Calculated properties

With DFT (r2SCAN), we obtain for RhMg2Si [P6_3/mmc] a volume of 16.7 Å³/atom.

With DFT (r2SCAN), we obtain for Sc2SiTe [R-3m] a volume of 23.2 Å³/atom.

With r2SCANh, we obtain for PdHg7Ag16Ge8S32 [P1] a volume of 22.9 Å³/atom.

Calculations on BeMgF4 [Cmcm] with r2SCAN+rVV10 yield a volume of 10.3 Å³/atom.

Calculations on TcNi4Mg14LiO20 [P2/m] with r2SCAN+U yield a volume of 9.3 Å³/atom.

Calculations on SnAl2Se2S2 [C2/c] with DFT-PBEsol yield a volume of 23.5 Å³/atom.

With r2SCAN+rVV10, we obtain for Bi2O2Se [I4/mmm] a volume of 18.3 Å³/atom. In the lab, it shows a volume of 18.49 Å³/atom (diffraction).

Calculations on Nb2Ti2Cu3O12 [Pn-3] with r2SCAN+U yield a volume of 10.8 Å³/atom.